Task: estimate the HLE16 result for chloranil (C$_6$Cl$_4$O$_2$) (remark: doubtful).
Answer: direction-averaged hole mass m$_h$ (harmonic mean) 4.353 m₀

Task: estimate the DFT-PBEsol result for monoclinic In$_5$BP$_6$ in C2/m, monoclinic (under an applied pressure of 15 GPa).
Answer: near-Fermi-level density of states (DOS, window half-width ≈ 0.4 eV) 0.337 states/eV per atom

Task: estimate the DFT-PBEsol result for rhombohedral LaTlS$_2$ in R-3m, rhombohedral.
Answer: elastic Debye temperature θ$_D$ 212.7 K

Q: What does DFT-r2SCAN give for orthorhombic TaVNi$_4$ in Pmmn, orthorhombic?
A: The calculated bandgap is 0.00 eV.

Q: What does DFT-HSE06 give for orthorhombic Mg$_3$HgTeSe$_3$ in Ima2, orthorhombic?
A: The density ρ is 4.616 g cm⁻³, the mean nearest-neighbour distance is 2.611 Å, the lattice parameter a is 8.654 Å, the b-axis lattice constant is 8.658 Å and the unit cell dimension c is 12.25 Å.

Task: estimate the DFT-r2SCAN result for cubic CuAg$_3$ in Pm-3m, cubic.
Answer: density ρ 10.08 g cm⁻³, mean nearest-neighbour distance 2.825 Å, lattice parameter a 3.995 Å and mean bond length between the Ag site and its 12 nearest neighbours 2.825 Å

Q: What does r2SCAN+D3(BJ) give for triclinic C$_8$H$_9$NOS in P-1, triclinic (under an applied pressure of 4.5 GPa)?
A: The volume per atom is 8.0 Å³/atom.
Experimentally, C8H9NOS (P-1) at ambient pressure has a volume of 10.35 Å³/atom (223 K, diffraction).

Task: estimate the PET-OMat-S (machine-learned potential) result for rhombohedral FeCoNi$_5$ in R3m, rhombohedral.
Answer: bulk modulus B$_0$ 174 GPa

Task: estimate the DFT (LDA) result for monoclinic C$_4$H$_9$PO$_4$Se in Pc, monoclinic.
Answer: effective mass of electrons 3.16 m₀

Task: estimate the MACE-MPA-0 (machine-learned potential) result for orthorhombic CdHg$_2$SSe$_2$ in Imm2, orthorhombic.
Answer: volume per atom 29.4 Å³/atom

Q: What does r2SCAN+D3(BJ) give for trigonal GaAl$_3$P$_3$As in P3m1, trigonal?
A: The calculated bandgap is 1.85 eV.

Q: What does PET-OMat-S (machine-learned potential) give for Cr4TiC5 in R-3m (remark: without LO-TO splitting)?
A: The highest phonon wavenumber at q = 0 (without LO–TO splitting) is 702 cm^-1.

Q: What does DFT-PBEsol give for BaGeBi2 in Cmcm?
A: The formation enthalpy is -0.41 eV per atom.

Task: estimate the MGGAC result for triclinic KAgHgS$_2$ in P1, triclinic.
Answer: effective mass of electrons 0.31 m₀

Task: estimate the DFT-PBEsol result for tetragonal K$_4$TaNb$_3$N$_8$ in P-4, tetragonal.
Answer: absorption edge at α = 10 μm⁻¹ 2.584 eV, optical reflectance for 589 nm light 25.74 %, index of refraction at 589 nm 3.060, extinction coefficient at 589 nm 0.000, index of refraction at 193 nm 1.947 and extinction coefficient at 193 nm 1.429

Task: estimate the DFT-r2SCAN result for orthorhombic Ba$_3$Ti$_2$O$_7$ in Imm2, orthorhombic (-2% equibiaxial strain in (010)).
Answer: lattice parameter a 3.921 Å, b-axis lattice constant 21.62 Å, unit cell dimension c 3.958 Å, density ρ 6.132 g cm⁻³, mean nearest-neighbour distance 2.173 Å and shortest Ba–neighbor distance in the first coordination shell 2.756 Å